Simulation summary

stannite Cu$_{2}$ZnGeSe$_{4}$ (I$\bar{4}$2m), -2.4% axial strain in the [100] direction by LDA (remark: without LO-TO splitting) -> highest optical phonon frequency at Γ 268 1/cm
RuGeSi (P$\bar{6}$2m) by optB88-vdW -> volume 15 A^3/atom
ScCoAgZn (Imm2) by r²SCAN -> magnetic moment 0.3 μB/atom
MgTlBiCl$_{6}$ (P312), +1.2% (11$\bar{2}$0) biaxial strain by r²SCAN -> out-of-plane strain ε$_{⊥}$ for the (11$\bar{2}$0) orientation -1.244 %
Ta$_{2}$Co (I4/mcm), (110) biaxial strain, ε$_{∥}$ = +2%, ε$_{⊥}$ = 0 by MS0 (remark: doubtful: the average over energy may be far from the value at the Fermi level itself, and can even change the other way) -> DOS within ~0.2 eV of E$_{F}$ 0.923 states/eV per atom
NaAgCaPbCl$_{6}$ (R3) by r²SCAN+rVV10 (remark: doubtful) -> m$_{h}$* (harmonic average over directions) 6.529 m0
CdSiP$_{2}$ (I$\bar{4}$2d), -1% (100) biaxial strain by GGA-PBEsol -> E$_{strained}$ − E$_{unstrained}$ 1.553 meV atom⁻¹, half-trace of the in-plane stress tensor (compression negative) -1.200 GPa
NiGaP (F$\bar{4}$3m), using the NiAlP cell parameters by LDA -> DOS within ~0.2 eV of E$_{F}$ 0.275 states/eV per atom, mean magnitude of the group velocity on the Fermi surface 6.362 10⁵ m/s, highest spin moment of any atom 0.000 μ_B
LiAg$_{3}$I$_{4}$ (I$\bar{4}$2m), +3% (001) biaxial strain by PBEsol+D3 -> volume 33 A^3/atom
Ti$_{3}$SnN$_{2}$ (P6$_{3}$/mmc) by r²SCAN -> DOS within ~0.4 eV of E$_{F}$ 0.532 states/eV per atom
CsVS2 (C2/c), on the lattice of CsVSe2 by GGA-PBEsol (remark: without LO-TO splitting) -> highest optical phonon frequency at Γ 454 1/cm
NbIrGe (P-6m2) by MACE-MPA-0 (machine-learned potential) -> volume 16 A^3/atom; vs observed: NbIrGe (Pnma): volume = 15.52 Å³/atom (diffraction)
Mg2HgZn2Se5 (I-4m2), at 1.5 GPa by LDA -> volume 24 A^3/atom
LaHS2 (P21/m) by r²SCAN -> E$_{f}$ -1.7 eV atom⁻¹
YLiO$_{2}$ (R$\bar{3}$m) by GGA-PBEsol -> volume 15 A^3/atom; vs observed: YLiO2 (P21/c): volume = 12.87 Å³/atom (diffraction)
InAlAsSb (P222$_{1}$) by LC-ωPBE+SOC -> calculated E$_{g}$^dir 4.912 eV
MnO (Cmc2$_{1}$) by r²SCAN0 -> magnetic moment 0.0 μB/atom
TlCoCl$_{3}$ (P6$_{3}$/mmc), (10$\bar{1}$0) biaxial strain, ε$_{∥}$ = -2.4%, ε$_{⊥}$ = 0 by GGA-PBEsol -> DOS within ~0.2 eV of E$_{F}$ 0.961 states/eV per atom, spin polarization P close to the Fermi level -73.27 %, highest spin moment of any atom 2.373 μ_B, E$_{strained}$ − E$_{unstrained}$ 5.879 meV atom⁻¹, half-trace of the in-plane stress tensor (compression negative) -1.745 GPa
Ce$_{2}$N$_{2}$Te (P$\bar{3}$m1) by GGA-PBEsol -> elastic-constant Debye temperature T$_{D}$ 325.5 K
CdZn3S3Te (P3m1), at 1 GPa by DD-RSH-CAM -> calculated E$_{g}$^dir 1.579 eV
RbLaAu2Br6 (R3) by HSEsol -> calculated E$_{g}$^dir 1.113 eV
SrCa$_{2}$P$_{2}$ (P$\bar{3}$m1) by r²SCAN -> mass per unit volume 2.663 g cm⁻³, nearest-neighbor distance averaged over all atoms 2.920 Å, lattice parameter a 4.699 Å, c-axis lattice parameter 7.490 Å, mean Ca-site bond distance (CN = 4) 2.874 Å
NaHgSbS4 (I-4) by r²SCAN+SOC -> conduction-band effective mass 0.43 m0
HfZr$_{4}$ (Immm), (010) biaxial strain, ε$_{∥}$ = +2%, ε$_{⊥}$ = 0 by HSE06 -> softest optical mode frequency at q = 0 (negative if unstable) 52.72 1/cm